Relaxed structures from a DFT study of interstitial Pt in ZnInGaO4 (R3m)

They can include metastable forms and reference structures, such as a clean host or a free molecule. Learned potentials proposed many of the starting structures, and made any amorphous part.

A periodic cell (Ga9In9O36PtZn9), relaxed in r2SCAN with forces of up to 0.42 eV/Å left:
64
Lattice="-4.966 -8.6013 0 4.966 -8.6013 0 -1.6553 -4.7785 8.5883" pbc="T T T"
Zn 1.701 -8.552 0.241
Zn -0.059 -11.548 0.294
O -0.029 -15.256 0.545
O -3.266 -9.533 0.536
O -1.65 -6.731 0.533
O -1.759 -12.489 0.607
O 1.725 -12.431 0.611
O 3.367 -9.594 0.602
O 1.67 -6.611 0.583
O -0.03 -3.802 0.569
O -0.084 -9.495 0.7
O 1.697 -14.335 2.447
O 0.029 -17.206 2.452
Ga 0.052 -15.299 2.455
Ga -1.7 -12.375 2.507
O 0.01 -11.491 2.454
O -3.34 -11.438 2.488
Ga -3.298 -9.541 2.517
O 1.688 -8.606 2.458
Ga -1.646 -6.697 2.512
Ga 1.604 -6.692 2.495
O -0.016 -5.718 2.469
Ga -0.011 -3.81 2.525
Ga 1.695 -12.44 2.559
O 3.318 -11.457 2.616
Ga 3.357 -9.562 2.558
Ga -0.004 -9.548 2.597
O -1.662 -8.59 2.641
O -1.681 -14.321 2.672
O 0.107 -15.32 4.348
O -1.626 -12.268 4.433
O 1.539 -6.798 4.433
O -1.625 -18.108 4.486
O 1.633 -12.457 4.483
O -4.936 -12.442 4.465
O -3.315 -9.581 4.475
O 0.068 -9.601 4.492
O -1.617 -6.66 4.468
In -1.785 -14.253 4.957
In 3.333 -11.471 5.507
In -1.602 -8.625 5.462
In 0.057 -17.21 5.564
In 1.705 -14.368 5.556
In 0.027 -11.482 5.615
In -3.315 -11.441 5.58
In 1.673 -8.631 5.614
In -0.017 -5.734 5.585
O -3.304 -13.372 6.503
O 1.682 -10.553 6.589
O -4.951 -10.544 6.616
O -1.626 -10.515 6.619
O -3.138 -7.716 6.583
O 0.02 -7.66 6.615
O -1.626 -4.758 6.621
O 0.314 -13.21 6.833
O -1.694 -16.782 6.921
Pt -0.69 -15.005 7.025
Zn 1.651 -16.236 8.528
Zn -3.286 -13.387 8.467
Zn 1.655 -10.51 8.512
Zn -6.609 -13.379 8.583
Zn -4.947 -10.491 8.576
Zn -1.684 -10.48 8.583
Zn -0.049 -7.625 8.575

A periodic cell (Ga9In9O36PtZn9, charge +1, atomic moments summing to 0.9 μB), relaxed in r2SCAN with forces of up to 0.44 eV/Å left:
64
Lattice="-4.966 -8.6013 0 4.966 -8.6013 0 -1.6553 -4.7785 8.5883" pbc="T T T"
Zn -0.044 -5.7 0.001
Zn -0.022 -11.695 0.263
Zn 1.84 -8.468 0.26
O -3.28 -9.53 0.539
O -0.009 -9.546 0.514
O -1.665 -6.728 0.54
O -0.043 -15.265 0.582
O -1.759 -12.494 0.604
O 1.749 -12.498 0.616
O 3.419 -9.601 0.616
O 1.665 -6.564 0.603
O -0.032 -3.802 0.564
O 0.021 -11.482 2.406
O 1.681 -8.609 2.411
O 0.039 -17.189 2.532
Ga 0.018 -15.3 2.513
O 1.664 -14.373 2.535
Ga -1.697 -12.367 2.508
O -3.34 -11.44 2.488
Ga -3.281 -9.543 2.51
O -1.604 -8.628 2.516
Ga -1.652 -6.718 2.51
Ga 1.588 -6.679 2.508
O -0.037 -5.72 2.484
Ga -0.014 -3.812 2.518
Ga 1.698 -12.464 2.561
O 3.311 -11.467 2.613
Ga 0.03 -9.571 2.554
Ga 3.367 -9.572 2.562
O -1.683 -14.317 2.702
O -1.614 -12.254 4.433
O 1.532 -6.808 4.434
O -1.654 -18.115 4.48
O 0.023 -15.305 4.49
O -4.933 -12.444 4.462
O 1.618 -12.444 4.479
O -3.277 -9.566 4.465
O 0.058 -9.59 4.474
O -1.63 -6.711 4.465
In -1.845 -14.223 4.987
In 0.041 -17.26 5.531
In 1.726 -14.34 5.53
In 3.325 -11.476 5.492
In -1.611 -8.623 5.51
In 0.025 -11.453 5.613
In -3.316 -11.441 5.569
In 1.656 -8.629 5.61
In -0.026 -5.742 5.571
O -3.308 -13.379 6.503
O -4.962 -10.552 6.603
O -1.641 -10.51 6.627
O 1.692 -10.534 6.593
O -3.242 -7.683 6.575
O 0.008 -7.657 6.626
O -1.62 -4.759 6.605
O -1.66 -16.69 6.861
O 0.369 -13.162 6.855
Pt -0.703 -14.893 7.102
Zn 1.649 -16.243 8.536
Zn -3.302 -13.383 8.481
Zn 1.66 -10.514 8.515
Zn -6.591 -13.363 8.566
Zn -4.966 -10.546 8.561
Zn -0.051 -7.624 8.587

A periodic cell (Ga25In25O100PtZn25), relaxed in r2SCAN with forces of up to 0.13 eV/Å left:
176
Lattice="-8.2766 -4.7785 8.5883 0 9.557 8.5883 -8.2766 4.7785 -8.5883" pbc="T T T"
Ga -6.625 3.831 -6.066
O -8.266 4.787 -6.053
Ga -8.273 6.689 -6.064
Ga -9.917 3.825 -6.025
O -9.943 3.839 -4.089
O -6.625 3.823 -4.111
O -8.27 6.693 -4.113
In -6.611 7.638 -3.058
In -8.232 10.489 -3.088
In -13.255 1.908 -2.988
In -9.938 1.916 -3.046
In -6.647 1.939 -3.019
In -3.301 1.93 -3.003
In -11.588 4.793 -3
In -8.278 4.79 -3.04
In -4.965 4.776 -3.048
In -9.918 7.65 -3.042
O -11.587 2.87 -1.967
O -8.298 2.885 -1.975
O -4.971 2.871 -1.971
O -9.924 5.742 -1.975
O -6.614 5.732 -1.99
O -8.25 8.588 -1.995
Zn -9.927 0.007 -0.002
Zn -11.588 2.871 -0.002
Zn -8.279 2.864 -0.007
Zn -4.989 2.871 -0.001
Zn -9.935 5.744 -0.012
Zn -6.632 5.719 -0.029
Zn -3.311 5.71 -0.017
Zn -8.306 8.63 -0.036
Zn -3.283 0.079 0.235
O -13.244 1.911 0.55
O -11.587 4.785 0.549
O -8.289 4.777 0.546
O -4.979 4.779 0.537
O -9.94 7.652 0.547
O -6.617 7.66 0.51
O -8.292 10.529 0.55
O -9.934 1.916 0.556
O -6.629 1.894 0.554
O -3.319 1.997 0.616
O -3.309 5.707 2.425
Ga -6.682 7.616 2.431
Ga -3.268 7.627 2.421
Ga -4.971 10.582 2.428
Ga -11.584 -0.947 2.524
Ga -8.283 -0.946 2.535
O -13.242 -0.002 2.507
O -9.935 0.005 2.501
O -3.3 0.025 2.518
Ga -13.242 1.91 2.518
Ga -9.934 1.913 2.52
Ga -6.631 1.912 2.531
O -14.895 2.864 2.497
O -11.588 2.871 2.499
O -8.282 2.87 2.505
O -4.988 2.88 2.532
O -1.639 2.872 2.526
Ga -14.89 4.776 2.505
Ga -11.584 4.782 2.517
Ga -8.282 4.774 2.521
Ga -4.97 4.781 2.518
Ga -1.648 4.775 2.515
O -13.236 5.738 2.495
O -9.928 5.74 2.505
O -6.629 5.72 2.45
Ga -13.237 7.646 2.524
Ga -9.94 7.649 2.521
O -11.587 8.595 2.529
O -8.295 8.612 2.466
Ga -8.292 10.524 2.513
O -6.638 11.483 2.469
Ga -4.999 -0.928 2.617
O -6.663 0.022 2.611
Ga -3.313 1.953 2.572
O -5.014 8.63 2.597
Ga -11.575 10.507 2.567
O -9.935 11.478 2.562
O -3.219 7.616 4.309
O -6.753 7.551 4.402
O -4.953 10.674 4.399
O -11.583 -0.956 4.475
O -8.296 -0.967 4.496
O -4.957 -0.963 4.517
O -13.237 1.903 4.464
O -9.938 1.911 4.468
O -6.616 1.931 4.489
O -3.317 1.921 4.496
O -14.873 4.768 4.45
O -11.576 4.779 4.463
O -8.279 4.774 4.472
O -4.959 4.823 4.467
O -1.658 4.778 4.458
O -13.23 7.641 4.476
O -9.934 7.654 4.476
O -11.61 10.522 4.496
O -8.279 10.515 4.458
In -5.095 8.682 4.915
In -6.636 0.011 5.548
In -11.586 2.867 5.535
In -8.284 2.856 5.542
In -13.227 5.732 5.531
In -9.93 5.736 5.54
In -14.892 8.593 5.533
In -1.639 8.572 5.545
In -8.296 -2.874 5.561
In -9.931 0.004 5.55
In -4.967 2.891 5.561
In -6.644 5.706 5.584
In -3.281 5.74 5.554
In -11.593 8.604 5.552
In -8.312 8.611 5.571
O -6.662 9.585 6.525
O -9.927 -1.89 6.619
O -6.635 -1.904 6.617
O -11.59 0.959 6.605
O -8.286 0.956 6.607
O -4.975 0.964 6.615
O -13.237 3.821 6.572
O -9.936 3.823 6.605
O -6.651 3.784 6.61
O -3.278 3.805 6.6
O -1.516 6.627 6.597
O -14.867 6.683 6.589
O -11.581 6.69 6.599
O -8.29 6.696 6.618
O -13.247 9.547 6.614
O -9.956 9.571 6.617
O -3.022 9.745 6.817
O -5.039 6.19 6.897
Pt -4.031 7.958 7.002
Zn -13.256 3.833 8.507
Zn -14.931 6.708 8.546
Zn -6.608 9.551 8.497
Zn -9.926 -1.907 8.581
Zn -6.626 -1.913 8.581
Zn -8.268 0.952 8.568
Zn -4.963 0.973 8.58
Zn -9.903 3.843 8.571
Zn -6.621 3.822 8.563
Zn -3.314 3.85 8.563
Zn -11.579 6.712 8.559
Zn -8.297 6.713 8.586
Zn -1.674 6.712 8.554
Zn -13.246 9.559 8.577
Zn -5.046 6.617 8.886
O -8.281 -2.874 9.143
O -9.915 0.003 9.13
O -6.613 0 9.133
O -11.614 2.889 9.102
O -8.264 2.853 9.129
O -4.965 2.887 9.143
O -13.252 5.728 9.096
O -9.943 5.752 9.127
O -14.9 8.61 9.137
O -11.589 8.616 9.136
O -8.262 8.619 9.144
O -6.73 5.687 9.226
O -3.273 5.725 9.209
O -1.619 8.596 9.201
O -5.04 8.668 9.304
O -9.898 3.841 11.006
O -11.581 6.706 11.04
O -8.268 0.951 11.092
Ga -8.264 2.863 11.096
O -6.612 3.804 11.133
Ga -9.938 5.74 11.107
O -8.304 6.708 11.132
O -4.989 6.675 11.091
Ga -6.668 5.711 11.171
O -8.272 2.868 13.041
O -9.966 5.713 13.058
O -6.629 5.745 13.088
O -8.249 4.765 15.184
Zn -8.28 4.779 17.146

A periodic cell (Ga25In25O100PtZn25), relaxed in r2SCAN with forces of up to 0.10 eV/Å left:
176
Lattice="-8.2766 -4.7785 8.5883 0 9.557 8.5883 -8.2766 4.7785 -8.5883" pbc="T T T"
Ga -6.618 3.827 -6.06
O -8.261 4.792 -6.055
Ga -8.274 6.693 -6.051
Ga -9.905 3.821 -6.034
O -9.915 3.811 -4.09
O -6.622 3.85 -4.11
O -8.284 6.697 -4.098
In -6.606 1.955 -3.095
In -4.957 4.802 -3.059
In -13.25 1.912 -3.035
In -9.951 1.906 -3.045
In -3.296 1.923 -3.05
In -11.584 4.785 -3.045
In -8.278 4.785 -3.014
In -9.933 7.649 -3.009
In -6.63 7.648 -3.031
In -8.284 10.509 -3.034
O -11.608 2.883 -1.984
O -8.271 2.86 -1.991
O -4.927 2.921 -1.993
O -9.932 5.732 -1.963
O -6.617 5.741 -1.967
O -8.279 8.605 -1.965
Zn -10.092 0.075 -0.07
Zn -4.827 3.096 -0.063
Zn -16.499 0.013 -0.017
Zn -13.278 0.012 -0.013
Zn -8.258 2.821 -0.029
Zn -11.606 2.884 -0.014
Zn -9.934 5.719 0.001
Zn -6.645 5.756 0.001
Zn -8.287 8.6 -0.002
Zn -4.98 8.611 0.005
Zn -9.929 11.442 0.003
Zn -6.623 11.459 -0.003
Zn -5.663 0.562 0.068
O -3.319 1.913 0.547
O -9.944 7.644 0.548
O -13.255 1.918 0.553
O -9.95 1.939 0.553
O -6.48 2.188 0.61
O -11.6 4.784 0.553
O -8.275 4.765 0.552
O -4.946 4.899 0.595
O -6.636 7.661 0.574
O -8.271 10.5 0.573
O -6.623 0.004 2.355
Ga -8.304 -0.97 2.534
Ga -11.585 -0.944 2.522
Ga -4.934 -0.949 2.546
O -13.25 0.013 2.53
Ga -13.247 1.915 2.526
Ga -9.94 1.92 2.531
Ga -6.601 1.943 2.548
O -8.277 2.844 2.489
O -14.901 2.87 2.512
O -11.598 2.869 2.503
O -1.648 2.873 2.502
Ga -14.901 4.777 2.529
Ga -11.6 4.773 2.519
Ga -8.279 4.761 2.512
Ga -1.652 4.781 2.538
O -13.251 5.729 2.5
O -9.942 5.719 2.498
O -6.628 5.746 2.537
O -3.292 5.744 2.533
Ga -13.255 7.638 2.52
Ga -9.958 7.634 2.501
Ga -3.307 7.649 2.532
Ga -6.63 7.653 2.539
O -11.609 8.603 2.497
O -8.299 8.589 2.537
O -4.97 8.598 2.532
Ga -11.606 10.524 2.512
Ga -8.277 10.505 2.536
Ga -4.951 10.523 2.52
O -9.928 11.46 2.53
O -6.626 11.469 2.54
O -9.957 0.04 2.584
O -3.26 0.03 2.581
Ga -3.292 1.926 2.553
O -4.917 2.902 2.585
Ga -4.956 4.808 2.557
O -8.285 4.739 4.444
O -10.005 7.608 4.444
O -11.63 10.532 4.443
O -11.589 -0.952 4.475
O -8.25 -0.93 4.466
O -4.983 -0.938 4.47
O -13.251 1.927 4.479
O -9.939 1.937 4.486
O -6.616 1.894 4.472
O -3.294 1.924 4.508
O -14.908 4.776 4.482
O -11.629 4.761 4.469
O -4.967 4.804 4.501
O -1.657 4.774 4.491
O -13.28 7.623 4.47
O -3.297 7.637 4.482
O -6.644 7.684 4.51
O -8.265 10.479 4.507
O -4.929 10.533 4.451
In -8.27 -2.868 5.503
In -9.932 0.012 5.519
In -8.281 2.865 5.55
In -4.961 2.871 5.547
In -9.983 5.679 5.509
In -6.637 5.727 5.539
In -8.396 8.538 5.479
In -11.664 8.59 5.511
In -4.924 8.6 5.511
In -1.635 8.602 5.53
In -6.62 0.005 5.58
In -11.601 2.858 5.56
In -13.266 5.723 5.571
In -3.308 5.736 5.578
In -14.916 8.6 5.558
O -8.351 6.522 6.543
O -10.121 9.581 6.547
O -9.91 -1.898 6.597
O -6.631 -1.912 6.607
O -11.58 0.953 6.615
O -8.281 0.954 6.611
O -4.966 0.958 6.613
O -13.257 3.815 6.627
O -9.953 3.79 6.613
O -6.62 3.804 6.605
O -3.316 3.829 6.627
O -14.916 6.688 6.622
O -11.615 6.677 6.609
O -4.974 6.702 6.606
O -1.65 6.697 6.623
O -13.286 9.557 6.614
O -3.248 9.569 6.6
O -6.191 9.818 6.7
Pt -7.602 8.996 7.902
Zn -8.296 6.508 8.506
Zn -3.05 9.572 8.53
Zn -9.907 -1.896 8.563
Zn -6.627 -1.909 8.573
Zn -11.552 1.002 8.577
Zn -8.278 0.951 8.577
Zn -4.973 0.954 8.578
Zn -9.942 3.785 8.575
Zn -6.621 3.8 8.574
Zn -3.33 3.834 8.591
Zn -11.567 6.703 8.585
Zn -5.003 6.732 8.572
O -8.278 -2.867 9.148
O -9.935 0.001 9.149
O -6.629 -0.004 9.141
O -8.28 2.855 9.145
O -4.973 2.858 9.141
O -6.617 5.705 9.147
O -3.326 5.748 9.139
O -11.604 2.883 9.16
O -13.244 5.741 9.153
O -9.964 5.662 9.156
O -14.897 8.584 9.157
O -11.664 8.611 9.155
O -4.667 8.596 9.195
O -1.546 8.565 9.18
O -8.814 8.277 9.299
O -8.276 0.952 11.098
Ga -8.277 2.863 11.116
O -9.927 3.809 11.121
O -6.627 3.813 11.092
Ga -9.924 5.729 11.109
Ga -6.621 5.724 11.119
O -11.568 6.702 11.079
O -4.989 6.705 11.07
O -8.26 6.649 11.202
O -8.271 2.855 13.068
O -9.94 5.733 13.064
O -6.598 5.719 13.073
O -8.278 4.793 15.198

A periodic cell (Ga9In9O36PtZn9), relaxed in r2SCAN with forces of up to 0.40 eV/Å left:
64
Lattice="-4.966 -8.6013 0 4.966 -8.6013 0 -1.6553 -4.7785 8.5883" pbc="T T T"
Zn -0.038 -11.541 0.267
Zn 1.701 -8.533 0.266
O -0.036 -15.27 0.546
O -3.269 -9.538 0.533
O -1.652 -6.735 0.534
O -1.738 -12.482 0.595
O 1.72 -12.444 0.606
O 3.36 -9.603 0.607
O 1.664 -6.591 0.594
O -0.03 -3.805 0.569
O -0.085 -9.505 0.701
O 0.026 -17.221 2.45
Ga 0.043 -15.314 2.456
O 1.686 -14.346 2.451
Ga -1.689 -12.374 2.5
O 0.016 -11.492 2.454
O -3.336 -11.448 2.48
Ga -3.298 -9.55 2.514
O 1.686 -8.601 2.457
Ga -1.654 -6.702 2.514
Ga 1.597 -6.684 2.5
O -0.028 -5.72 2.479
Ga -0.014 -3.813 2.524
Ga 1.69 -12.45 2.558
O 3.312 -11.467 2.616
Ga -0.006 -9.552 2.597
Ga 3.352 -9.571 2.559
O -1.665 -8.594 2.635
O -1.683 -14.318 2.671
O 0.093 -15.344 4.349
O -1.623 -12.267 4.432
O 1.537 -6.795 4.433
O -1.63 -18.114 4.485
O 1.63 -12.465 4.484
O -4.937 -12.44 4.466
O -3.314 -9.59 4.472
O 0.068 -9.596 4.491
O -1.628 -6.668 4.472
In -1.788 -14.257 4.956
In 3.326 -11.477 5.508
In -1.604 -8.629 5.467
In 0.055 -17.214 5.561
In 1.694 -14.374 5.56
In 0.031 -11.474 5.616
In -3.316 -11.446 5.583
In 1.676 -8.624 5.614
In -0.021 -5.739 5.584
O -3.31 -13.378 6.504
O -4.959 -10.544 6.617
O -1.629 -10.518 6.618
O 1.692 -10.533 6.591
O -3.151 -7.734 6.585
O 0.019 -7.663 6.617
O -1.624 -4.766 6.617
O -1.67 -16.694 6.878
O 0.377 -13.147 6.874
Pt -0.639 -14.925 7.025
Zn 1.646 -16.241 8.529
Zn -3.285 -13.394 8.469
Zn 1.654 -10.512 8.514
Zn -4.952 -10.508 8.577
Zn -1.691 -10.481 8.579
Zn -0.046 -7.631 8.578
Zn -1.652 -4.793 8.577

A periodic cell (Ga25In25O100PtZn25, charge +1, atomic moments summing to 0.9 μB), relaxed in r2SCAN with forces of up to 0.14 eV/Å left:
176
Lattice="-8.2766 -4.7785 8.5883 0 9.557 8.5883 -8.2766 4.7785 -8.5883" pbc="T T T"
Ga -6.618 3.841 -6.052
Ga -9.896 3.814 -6.009
O -8.261 4.797 -6.04
Ga -8.273 6.7 -6.049
O -9.951 3.844 -4.088
O -6.624 3.84 -4.096
O -8.266 6.696 -4.094
In -13.248 1.915 -2.982
In -9.94 1.919 -3.035
In -6.655 1.964 -3.004
In -3.292 1.969 -2.99
In -11.591 4.784 -2.982
In -8.28 4.796 -3.024
In -4.962 4.797 -3.033
In -9.921 7.637 -3.037
In -6.615 7.65 -3.035
In -8.253 10.502 -3.041
O -11.588 2.869 -1.955
O -8.305 2.891 -1.962
O -4.971 2.89 -1.956
O -9.929 5.739 -1.964
O -6.617 5.742 -1.968
O -8.269 8.598 -1.971
Zn -16.522 0.018 -0.008
Zn -13.238 0.011 0.001
Zn -9.938 0.012 0.009
Zn -11.596 2.875 0.014
Zn -8.288 2.872 0.008
Zn -4.992 2.897 0.008
Zn -9.936 5.731 0
Zn -6.63 5.729 -0.009
Zn -3.322 5.75 -0.004
Zn -11.585 8.572 -0.009
Zn -8.304 8.62 -0.011
Zn -6.648 11.49 -0.011
Zn -3.144 0.165 0.276
O -6.613 7.666 0.544
O -13.254 1.919 0.561
O -9.939 1.918 0.563
O -6.624 1.904 0.554
O -3.309 2.055 0.635
O -11.596 4.789 0.56
O -8.284 4.78 0.56
O -4.967 4.801 0.569
O -9.933 7.636 0.567
O -8.286 10.523 0.563
Ga -11.579 -0.937 2.533
Ga -8.268 -0.949 2.532
O -13.236 0.006 2.522
O -9.92 0.006 2.508
O -6.598 -0.011 2.504
O -3.304 0.019 2.455
Ga -13.243 1.917 2.528
Ga -9.934 1.915 2.526
Ga -6.622 1.904 2.531
O -14.897 2.871 2.511
O -11.588 2.871 2.508
O -8.274 2.859 2.509
O -4.989 2.885 2.547
Ga -14.897 4.78 2.53
Ga -11.59 4.781 2.528
Ga -8.286 4.766 2.532
Ga -4.976 4.787 2.535
Ga -1.651 4.789 2.536
O -13.244 5.735 2.509
O -9.932 5.73 2.521
O -6.636 5.719 2.479
O -3.317 5.743 2.535
Ga -13.247 7.64 2.538
Ga -9.944 7.638 2.536
Ga -6.688 7.612 2.46
Ga -3.306 7.645 2.519
O -11.594 8.582 2.547
O -8.299 8.608 2.493
Ga -8.285 10.52 2.529
Ga -4.969 10.592 2.461
O -6.637 11.488 2.494
Ga -4.96 -0.957 2.565
Ga -3.312 1.969 2.588
O -1.638 2.885 2.562
Ga -11.56 10.489 2.579
O -9.931 11.47 2.564
O -5.017 8.634 2.667
O -6.767 7.541 4.433
O -4.947 10.695 4.434
O -4.944 -0.967 4.489
O -11.577 -0.932 4.485
O -8.265 -0.941 4.483
O -13.244 1.917 4.477
O -9.941 1.92 4.475
O -6.627 1.898 4.483
O -3.323 1.897 4.5
O -14.891 4.778 4.478
O -11.59 4.783 4.477
O -8.29 4.762 4.485
O -4.984 4.797 4.492
O -1.651 4.779 4.487
O -13.241 7.639 4.494
O -9.946 7.645 4.492
O -3.299 7.642 4.492
O -11.613 10.523 4.499
O -8.28 10.517 4.475
In -5.173 8.724 4.984
In -11.594 2.875 5.544
In -8.277 -2.85 5.563
In -9.924 0.024 5.55
In -6.622 0.003 5.565
In -8.291 2.852 5.551
In -4.978 2.862 5.564
In -13.241 5.732 5.554
In -9.944 5.727 5.555
In -6.66 5.693 5.599
In -3.295 5.678 5.555
In -14.884 8.602 5.551
In -11.602 8.6 5.565
In -8.336 8.608 5.584
In -1.597 8.621 5.555
O -6.666 9.585 6.528
O -9.903 -1.859 6.624
O -6.623 -1.898 6.63
O -11.586 0.973 6.621
O -8.28 0.959 6.623
O -4.977 0.953 6.63
O -13.241 3.826 6.597
O -9.945 3.818 6.622
O -6.65 3.776 6.625
O -3.295 3.776 6.616
O -14.889 6.692 6.617
O -11.591 6.688 6.622
O -8.297 6.689 6.633
O -1.613 6.669 6.604
O -13.244 9.557 6.625
O -9.965 9.575 6.627
O -5.003 6.274 6.857
O -2.971 9.797 6.855
Pt -4.045 8.069 7.1
Zn -13.255 3.835 8.53
Zn -6.639 9.568 8.511
Zn -9.915 -1.859 8.581
Zn -6.634 -1.901 8.599
Zn -8.284 0.962 8.585
Zn -4.979 0.965 8.6
Zn -9.951 3.83 8.585
Zn -6.658 3.784 8.582
Zn -11.585 6.707 8.581
Zn -8.315 6.7 8.597
Zn -1.662 6.697 8.578
Zn -5.024 6.464 8.866
O -13.253 5.724 9.133
O -11.589 8.613 9.15
O -8.27 8.61 9.143
O -4.992 8.619 9.12
O -8.297 -2.857 9.159
O -9.943 0.033 9.165
O -6.635 0.01 9.152
O -11.635 2.896 9.178
O -8.312 2.864 9.166
O -4.983 2.884 9.158
O -9.952 5.729 9.159
O -6.745 5.663 9.224
O -3.249 5.68 9.212
O -14.886 8.613 9.156
O -1.575 8.581 9.212
O -4.978 6.678 11.042
O -8.274 0.957 11.117
Ga -8.282 2.862 11.124
O -9.942 3.828 11.122
O -6.627 3.801 11.149
Ga -9.944 5.742 11.124
O -11.58 6.715 11.068
O -8.303 6.704 11.135
Ga -6.671 5.709 11.176
O -8.273 2.868 13.075
O -9.956 5.745 13.08
O -6.613 5.756 13.088
O -8.225 4.794 15.204

A periodic cell (Ga9In9O36PtZn9), relaxed in r2SCAN with forces of up to 0.30 eV/Å left:
64
Lattice="-4.966 -8.6013 0 4.966 -8.6013 0 -1.6553 -4.7785 8.5883" pbc="T T T"
Zn -1.659 -14.32 0.012
Zn 1.609 -14.291 0.015
Zn 3.253 -11.449 0.014
Zn 1.639 -8.606 0.012
Zn -3.359 -11.52 0.282
Zn -1.631 -8.518 0.292
O -0.012 -15.323 0.557
O -1.606 -12.434 0.627
O 1.607 -12.393 0.595
O 0.031 -9.595 0.629
O 3.335 -9.529 0.554
O 1.606 -6.661 0.572
O -1.656 -6.576 0.617
O -0.088 -3.871 0.612
O -3.418 -9.491 0.727
Ga -0.015 -15.293 2.537
O -1.643 -14.336 2.48
O 1.61 -14.31 2.496
O -3.311 -11.477 2.477
O 3.272 -11.439 2.495
Ga 3.309 -9.54 2.534
O -1.644 -8.587 2.48
O 1.665 -8.61 2.475
Ga -1.729 -6.67 2.522
Ga 1.677 -6.702 2.482
Ga -0.046 -3.762 2.519
Ga -1.64 -12.438 2.577
Ga 1.626 -12.404 2.552
O -0.015 -11.457 2.646
Ga 0.022 -9.56 2.578
Ga -3.334 -9.539 2.625
O -0.026 -17.184 2.663
O -0.043 -5.704 2.698
O -3.237 -15.338 4.374
O -1.673 -18.184 4.493
O 0.014 -15.258 4.495
O -1.697 -12.454 4.503
O 1.674 -12.431 4.491
O -4.948 -12.257 4.454
O -3.255 -9.585 4.519
O 0.008 -9.502 4.504
O -1.788 -6.781 4.455
In -0.15 -5.646 4.985
In 0.039 -17.222 5.488
In 0.003 -11.467 5.525
In -1.63 -14.361 5.579
In 1.621 -14.329 5.609
In -3.293 -11.462 5.637
In 3.291 -11.435 5.608
In -1.645 -8.609 5.637
In 1.694 -8.607 5.579
O -1.668 -4.766 6.529
O -1.511 -16.33 6.602
O 0.019 -13.357 6.641
O -4.954 -10.508 6.642
O -1.629 -10.517 6.61
O 1.646 -10.534 6.641
O -3.304 -7.653 6.641
O -2.93 -13.121 6.905
O -0.019 -8.066 6.891
Pt -3.953 -14.895 7.044
Zn -1.682 -16.231 8.545
Zn -1.665 -10.504 8.532
Zn -1.651 -4.778 8.494

A periodic cell (Ga9In9O36PtZn9, charge +1, net moment 1 μB), relaxed in HSE06:
64
Lattice="-4.966 -8.6013 0 4.966 -8.6013 0 -1.6553 -4.7785 8.5883" pbc="T T T"
Zn -0.018 -11.686 0.255
Zn 1.834 -8.476 0.253
O -0.002 -9.553 0.508
O -3.277 -9.536 0.543
O -1.657 -6.729 0.543
O -0.033 -15.272 0.592
O -1.747 -12.491 0.606
O 1.74 -12.498 0.625
O 3.415 -9.593 0.625
O 1.668 -6.576 0.605
O -0.023 -3.809 0.57
O 0.019 -11.477 2.418
O 1.674 -8.611 2.42
O 0.04 -17.191 2.548
Ga 0.024 -15.304 2.52
O 1.667 -14.374 2.55
Ga -1.692 -12.367 2.501
O -3.335 -11.442 2.496
Ga -3.282 -9.545 2.512
O -1.609 -8.627 2.519
Ga -1.651 -6.719 2.512
Ga 1.589 -6.685 2.501
O -0.034 -5.725 2.495
Ga -0.013 -3.814 2.523
Ga 1.698 -12.46 2.566
O 3.313 -11.469 2.596
Ga 0.025 -9.57 2.553
Ga 3.364 -9.574 2.566
O -1.682 -14.318 2.702
O -1.613 -12.255 4.429
O 1.531 -6.809 4.43
O -1.653 -18.125 4.485
O 0.017 -15.302 4.504
O -4.942 -12.437 4.463
O 1.628 -12.441 4.484
O -3.281 -9.565 4.472
O 0.048 -9.584 4.478
O -1.633 -6.71 4.472
In -1.842 -14.226 4.968
In 0.04 -17.258 5.535
In 1.723 -14.34 5.534
In 3.327 -11.477 5.506
In -1.621 -8.62 5.522
In 0.026 -11.451 5.609
In -3.319 -11.439 5.568
In 1.655 -8.631 5.608
In -0.029 -5.739 5.569
O -3.316 -13.375 6.486
O -4.963 -10.547 6.599
O -1.641 -10.511 6.612
O 1.691 -10.532 6.589
O -3.255 -7.676 6.578
O 0.008 -7.656 6.612
O -1.624 -4.762 6.599
O -1.659 -16.657 6.838
O 0.352 -13.172 6.836
Pt -0.716 -14.879 7.073
Zn -3.296 -13.388 8.475
Zn 1.665 -10.517 8.52
Zn -6.587 -13.371 8.566
Zn -4.957 -10.547 8.565
Zn -1.693 -10.482 8.58
Zn -3.313 -7.644 8.551
Zn -0.045 -7.628 8.579
